wurtzite HgTe [P63mc]
functional: HSE06
atomic volume: 35 Å^3/atom
expt.: HgTe (F-43m): volume 33.85 Å³/atom (diffraction)

Ni₂ZnHgGa₂ [Pmmm], superlattice with 1/1 periodicity
functional: HSE06
theoretical bandgap: 0.0 eV

CrWMn2O8 [Amm2], 1 + 1 superlattice
functional: mTASK
magnetic moment per atom: 0.8 μB per atom

V₄AlInC₂ [P3̄m1], superlattice with 2/2 periodicity
functional: PET-MAD-S 1.6 (machine-learned potential)
G_VRH: 107.9 GPa
Hill-averaged Young's modulus: 260.1 GPa
ν (Hill average): 0.205
longitudinal sound speed in the polycrystalline material: 6.908 km s⁻¹
polycrystalline transverse sound velocity: 4.207 km s⁻¹
elastic-constant Debye temperature TD: 594.8 K

Zr₂Co [I4/mmm]
functional: PBEsol
magnetic moment per atom: 0.1 μB per atom

HfZrTeSe [Pm], superlattice with 2/2 periodicity
functional: r²SCAN
ΔHf: -1.1 eV per atom

Al2SeSBrCl [Pm], 1 + 1 superlattice
functional: TPSS
conduction-band effective mass: 0.39 m₀

Y2CrFeIn [Pmmm], 1 + 1 superlattice
functional: PBEsol
ΔHf: -0.1 eV per atom

LaScPd₂InGa [P2/c], superlattice with 2/2 periodicity
functional: PET-OMAD-S (machine-learned potential)
G_VRH: 17.67 GPa
Hill-averaged Young's modulus: 49.51 GPa
ν (Hill average): 0.401
longitudinal sound speed in the polycrystalline material: 3.696 km s⁻¹
polycrystalline transverse sound velocity: 1.504 km s⁻¹
elastic-constant Debye temperature TD: 185.0 K

YPt2B2C [I4/mmm]
functional: PBEsol
DOS within ~0.4 eV of EF: 0.324 states/eV per atom

CsPbP [R3m]
functional: HSE06
atomic volume: 36 Å^3/atom

Au₃InBiSb [Cmmm], superlattice with 1/1 periodicity
functional: SG4
DOS within ~0.4 eV of EF: 0.469 states/eV per atom

TaMo3 [Fm-3m]
functional: PBEsol
ΔHf: -0.1 eV per atom

Ti₂AgAu [Pmm2], superlattice with 1/1 periodicity
functional: MACE-MPA-0 (machine-learned potential)
elastic-constant Debye temperature TD: 244.9 K

Ga₂RuIr [Fm3̄m]
functional: PBEsol
atomic volume: 13 Å^3/atom

CdTi₂Si [R3̄m]
functional: PET-OMAD-S (machine-learned potential)
ΔHf: -0.1 eV per atom

TaVMo2Mn2Ge2 [P-4m2], 2 + 2 superlattice
functional: r²SCAN
remark: doubtful
magnetic moment per atom: 0.5 μB per atom

CsCl-type PdAl
functional: MS2
atomic volume: 14 Å^3/atom

NbW₅ [C2/m]
functional: PBEsol
ΔHf: 0.0 eV per atom

Ga₄TeSeS₂ [P3m1], superlattice with 2/2 periodicity
functional: r2SCAN+D3(BJ)
theoretical bandgap: 0.7 eV

RuIrNi₄Al₂C [P4/mmm], superlattice with 2/2 periodicity
functional: r²SCAN
reflectance at 589 nm: 58.26 %
n(589 nm): 2.610
absorption index k at 589 nm: 3.462
n(193 nm): 2.080
absorption index k at 193 nm: 1.782

CdHgS₂ [R3̄m]
functional: PET-OMAD-S (machine-learned potential)
ΔHf: -0.3 eV per atom

V₂CGe MAX phase
functional: HSE06
DOS within ~0.4 eV of EF: 0.421 states/eV per atom

Sc₄Ru₂LiCu [P4/nmm], superlattice with 2/2 periodicity
functional: PET-OMat-S (machine-learned potential)
incompressibility: 98 GPa